ZrC (Fm-3m) (on the lattice of TaC) was studied in DFT (PBE), where its polycrystalline transverse sound velocity equals 5.417 km/s and its θD from the mean sound velocity equals 801.3 K. Measurements on unstrained ZrC (NaCl type, Fm-3m) find a Debye temperature of 649 K (calorimetric). L12 Pd3Fe was studied in rSCAN, where its net magnetization equals 1.11 Bohr magnetons per atom. As measured, it has a saturation moment per atom of 1.147 μB (experimental moment per unit cell). AgCu2I3 (I-4m2) was studied in hybrid DFT (HSE06), where its computed band-gap energy equals 2.53 eV. WTi3O8 (C222) (+1.5% biaxial strain in the (010) plane) was studied in DFT (PBEsol), where its lattice constant a equals 5.521 angstrom, its b-axis lattice constant equals 9.226 angstrom, its c-axis lattice parameter equals 5.524 angstrom, its crystal density equals 5.375 g/cm³, its average distance from each atom to its closest neighbor equals 1.945 angstrom and its shortest center-to-vertex distance in the O coordination polyhedron equals 1.925 angstrom. Within DFT (PBE), Fe3CoPdNi (Amm2) is found to have a net magnetization of 1.76 Bohr magnetons per atom. Within DFT (r2SCAN), ZnCd5Te6 (P31m) ((0001)-plane biaxial strain: -2%) is found to have a relative change in the (0001) interplanar spacing of 1.522 %. Within DFT (PBEsol), L12 MnPt3 (Pm-3m) is found to have a net magnetization of 1.05 Bohr magnetons per atom. Experiment gives MnPt3 (Pm-3m) a saturation moment per atom of 1.03 μB (Cu3Au type, 77 K). Hg2AsI (R3m) (+0.8% biaxial strain in the (0001) plane) was studied in PET-MAD-S 1.6 (machine-learned potential), where its mean atomic volume equals 34.7 Å3/atom. ZrNbIr2 (Amm2) was studied in DFT (PBEsol), where its enthalpy of formation equals -0.64 eV/atom. Within MACE-MPA-0 (machine-learned potential), ordered Sr0.5Ca0.5PbO3 (I-42m) is found to have an enthalpy of formation of -1.83 eV/atom. Within DFT (PBEsol), AuCu3-type YPt3 is found to have a density of states within about 0.2 eV of the Fermi energy of 0.684 states/eV per atom and an average band velocity magnitude at EF of 4.060 10⁵ m/s. HfZrSi2 (P21/c) (-1.5% uniaxial strain along [001]) was studied in DFT (PBEsol), where its longest center-to-vertex distance in the Hf coordination polyhedron equals 2.886 angstrom and its mean ε_trans equals 0.425 %. Within DFT-LDA, MoSeTe (P-6m2) is found to have a mean atomic volume of 21.6 Å3/atom. Within DFT (r2SCAN), BaGa2H2 (P-3m1) (+3% uniaxial deformation along [0001], cell otherwise fixed) is found to have a density of states within about 0.2 eV of the Fermi energy of 0.051 states/eV per atom, a strain-induced change in total energy of 2.861 meV/atom and a uniaxial stress (tension positive) of 1.910 GPa. Pb3SnS4 (P4/mmm) was studied in SevenNet-0 (machine-learned potential), where its mean atomic volume equals 26.6 Å3/atom. TaSiC2 (P3m1) was studied in SevenNet-0 (machine-learned potential), where its mean atomic volume equals 12.2 Å3/atom. Ag3Cu2NiSn2 (Pmm2) ((010)-plane biaxial strain: -0.5%) was studied in DFT (PBEsol), where its mean atomic volume equals 15.8 Å3/atom. Na2LiS3 (Amm2) (-2% biaxial strain in the (001) plane) was studied in DFT (PBE), where its directionally averaged hole effective mass (harmonic mean) equals 0.888 m_0. Within DFT (r2SCAN), LaCu2Sn2 (P4/nmm) (+4.5% [001] uniaxial strain) is found to have a lattice constant a of 4.427 angstrom, a c-axis lattice parameter of 11.12 angstrom, a crystal density of 7.670 g/cm³, an average distance from each atom to its closest neighbor of 2.782 angstrom, a shortest center-to-vertex distance in the La coordination polyhedron of 3.375 angstrom and a longest center-to-vertex distance in the La coordination polyhedron of 3.643 angstrom. When unstrained LaCu2Sn2 (CaBe2Ge2 type, P4/nmm) is measured, a = 4.485, c = 10.523 Å. Within MACE-MPA-0 (machine-learned potential), Ta5WC6 (Cmmm) is found to have an enthalpy of formation of -0.51 eV/atom. Within DFT (PBE), ZnSiN2 (P3m1) is found to have a computed smallest direct gap of 0.610 eV. Within MACE-MPA-0 (machine-learned potential), AuAlO2 (R-3m) is found to have an elastic tensor component C11 of 316.1 GPa, an elastic tensor component C12 of 113.1 GPa, an elastic tensor component C13 of 67.19 GPa, an elastic tensor component C33 of 234.3 GPa and an elastic tensor component C44 of -72.43 GPa. KLaSn2S6 (P4/mmm) was studied in WC, where its enthalpy of formation equals -0.96 eV/atom. Within DFT (PBE), SrCoIn4 (Pmma) is found to have a mean atomic volume of 24.0 Å3/atom.